Within r2SCAN, HfTiTc (I4mm) (ISPIN = 1) is found to have a V/N of 17.3 Å³/atom.
TaW₃Ir₄ (Pmm2) was studied in r2SCAN, where its V/N equals 15.1 Å³/atom.
BaAg2TiS4 (I222) was studied in r2SCAN+rVV10, where its V/N equals 23.6 Å³/atom.
Within r2SCAN, Rb2BeZnP2 (Pmma) is found to have a V/N of 24.3 Å³/atom.
Experiment gives Bi4Ge3O12 (I-43d) a volume of 15.34 Å³/atom (diffraction). Bi₄Ge₃O₁₂ (I4̄3d) was studied in r2SCAN, where its V/N equals 15.4 Å³/atom.
FeSc₄V₃O₁₆ (P4̄m2) was studied in r2SCAN+U, where its V/N equals 11.7 Å³/atom.
K5AgPb3I12 (Pm) was studied in HSEsol, where its V/N equals 48.2 Å³/atom.
MgSnSe₃ (R3̄) was studied in r2SCAN+rVV10, where its V/N equals 24.3 Å³/atom.
AlTiO₃F (P4₂/m) was studied in r2SCAN, where its V/N equals 9.8 Å³/atom.
LiZn3In5Te2Se9 (C2) was studied in r2SCAN+rVV10, where its V/N equals 27.6 Å³/atom.
Experimentally, Hg6Si2O7 (C2/m) has a volume of 16.74 Å³/atom (diffraction). Hg6Si2O7 (C2/m) was studied in r2SCAN, where its V/N equals 17.1 Å³/atom.
Within r2SCAN, CsZr8Ga2Si4As2 (Cmmm) is found to have a V/N of 20.4 Å³/atom.